{"formula": "Sr3Pd7B2", "sg": "R-3m, rhombohedral", "xc": "r2SCAN", "bulk modulus [GPa]": 99}
{"formula": "Ca3MgO4", "sg": "Cmmm", "case": "interstitial Zn", "xc": "r2SCAN, against HSE06's band edges", "defect's donor level, below the conduction-band bottom [eV]": 1.59, "defect's acceptor level, above the valence-band top [eV]": 5.30, "defect's deepest level, from the nearer band edge [eV]": 1.59}
{"formula": "(120) Nb5Sb4 surface", "sg": "I4/m, tetragonal", "xc": "r2SCAN", "surface energy [J/m2]": 0.95}
{"formula": "CdZnSe2", "sg": "P-4m2, tetragonal", "experimental value": "CdZnSe2 (alloy, F-43m): band gap = 2.1 eV (experimental value quoted from Adachi's 2009 compilation)", "xc": "r2SCAN", "least direct gap in r2SCAN, from whose bands the model starts [eV]": 1.35}
{"formula": "BaY2PdO5", "sg": "P4/mbm, tetragonal", "xc": "r2SCAN", "magnetic moment [μB/atom]": 0.00}
{"formula": "TaTeS", "sg": "P-3m1, trigonal", "xc": "r2SCAN+D4", "exfoliation energy [meV/Å²]": 18.5, "exfoliation energy without the dispersion term [meV/Å²]": 5.1}
{"formula": "CuHg2InSe4", "sg": "Cm, monoclinic", "xc": "r2SCAN", "formation energy [eV/atom]": -0.39}
{"formula": "double perovskite Ca2ScNbO6", "xc": "r2SCAN", "density [g/cm³]": 4.28, "energy above competing phases [meV/atom]": -25, "cohesive energy [eV/atom]": 6.59}
{"formula": "PtTe", "sg": "P42/m", "xc": "r2SCAN+rVV10", "shear modulus [GPa]": 27, "Young's modulus [GPa]": 75}
{"formula": "gallium(III) arsenide (GaAs)", "case": "Cr-on-Ga substitution (CrGa)", "xc": "the study of a defect in HSE06 (with r2SCAN's lattice and size correction)", "defect's donor level by HSE06, below the conduction-band bottom [eV]": 1.28, "defect's acceptor level by HSE06, above the valence-band top [eV]": 0.73, "defect's deepest level by HSE06, from the nearer band edge [eV]": 0.62}
{"formula": "Cd3(AsO4)2", "sg": "P21/c", "xc": "G0W0@r2SCAN (with r2SCAN's spin-orbit coupling added)", "calculated least direct gap by G0W0 with spin-orbit coupling [eV]": 4.38, "calculated excess of the least direct gap over the band gap by G0W0 with spin-orbit coupling [eV]": 0.18}
{"formula": "WB26N27", "sg": "Cm, monoclinic", "xc": "r2SCAN", "volume [Å³/atom]": 9.4}
{"formula": "SrAcRh", "sg": "Pmmn, orthorhombic", "xc": "rev-vdW-DF2", "density [g/cm³]": 6.51, "energy above competing phases [meV/atom]": 17, "states at Fermi level [per eV per atom]": 0.44}
{"formula": "InGeTe", "sg": "R-3m, rhombohedral", "xc": "r2SCANh", "calculated least direct gap [eV]": 0.12, "density [g/cm³]": 5.44, "energy above competing phases [meV/atom]": 41}
{"formula": "InNb3O9", "sg": "Cc", "xc": "r2SCAN+rVV10", "magnetic moment [μB/atom]": 0.00}
{"formula": "Sn6SiO8", "sg": "F-43m, cubic", "xc": "r2SCAN", "formation energy [eV/atom]": -1.67}